Computed values

## Hf5FeZn4 (P4/mmm)
LDA results
formation energy per atom: -0.3 eV atom⁻¹

## ordered Ca2Cu2Te0.5S0.5Se2 (P-1)
MACE-MPA-0 (machine-learned potential) results
remark: without LO-TO splitting
highest phonon wavenumber at q = 0 (without LO–TO splitting): 273 cm⁻¹

## Sn3GeSi2 (C222)
GFN1-xTB (tight binding) results
K0: 65 GPa

## KPrS2 (R-3m), biaxial ε∥ = -1.6%, (0001) plane
PBEsol results
ε⊥ (normal to the (0001) plane): 1.237 %

## Ba3ZnTaNbO9 (P3m1)
DD-PBE0 results
theoretical band gap Eg: 5.0 eV

## Li5HCl4 (I4/mmm), +2% uniaxial strain along [110]
HSE06 results
theoretical band gap Eg: 5.8 eV

## Ba5Ga5Cd (P-6m2)
PET-OMAD-S (machine-learned potential) results
formation energy per atom: -0.4 eV atom⁻¹

## InAl4N2As3 (I-4m2)
PBEsol results
average DOS within approximately ±0.2 eV of the Fermi level: 0.130 states/eV per atom
Voigt–Reuss–Hill shear modulus: 33.96 GPa
Young's modulus E in the Hill approximation: 91.07 GPa
C11: 140.8 GPa
C12: 84.89 GPa
C13: 80.71 GPa

## C6H8N3O5Re (P-1)
rVV10 results
remark: doubtful
CBM effective mass: 7.50 m₀

## Nb2Se3 (P2_1/m), biaxial ε∥ = +2.4%, (100) plane
HSE06 results
cell volume per atom: 21 Å^3/atom
expt.: unstrained Nb2Se3 (P21/m): volume 20.02 Å³/atom (diffraction)

## COSe (R3m), lattice parameters set to COS values
TASK results
theoretical band gap Eg: 5.1 eV

## rock-salt GeSe, under an applied pressure of 2 GPa
r2SCAN+rVV10 results
cell volume per atom: 21 Å^3/atom
expt.: GeSe (Pnma) at ambient pressure: volume 22.91 Å³/atom (diffraction)

## Ba2MnAl2O6 (R-3m)
OFR2 results
maximum site-projected spin moment: 4.353 Bohr magnetons

## Sr2PtAuAl12 (I4/mmm)
r2SCAN results
cell length a: 6.137 Å
unit cell dimension c: 17.16 Å
density: 4.580 g/cm³
avg. NN distance rNN: 2.668 Å

## B4SbAs3 (P-43m)
r2SCAN+D4 results
theoretical band gap Eg: 1.2 eV

## ordered Si0.5Sn0.5 (P4_122), applied [100]–[001] shear of +3.6%
HSE12s results
theoretical band gap Eg: 0.2 eV

## SrFeAlSe4 (P4/nbm), under an applied pressure of 1 GPa
PBEsol results
theoretical band gap Eg: 0.0 eV

## Lu3PbC (Pm-3m)
r2SCAN results
VRH Poisson's ratio: 0.195
polycrystalline longitudinal elastic wave velocity vl: 4.040 km/s
transverse acoustic velocity vT in polycrystalline form: 2.486 km/s
elastic Debye temperature θD: 293.1 K

## Sr5Co2TaO10 (P1)
PBE+U results
maximum site-projected spin moment: 2.540 Bohr magnetons

## NaInSnTe4 (I-4)
MACE-MPA-0 (machine-learned potential) results
formation energy per atom: -0.4 eV atom⁻¹

## Mg3Sn2S3Te2 (R3m)
PBEsol results
cell volume per atom: 23 Å^3/atom

## Zn7Se6Te (R3m)
MACE-MPA-0 (machine-learned potential) results
formation energy per atom: -0.7 eV atom⁻¹

## Na2HgSiSe3Te (Cm)
r2SCAN results
remark: doubtful: it includes the strain energy of another functional's geometry
formation energy per atom: -0.7 eV atom⁻¹

## WMo2Se4Te2 (P3m1)
rev-vdW-DF2 results
formation energy per atom: -0.5 eV atom⁻¹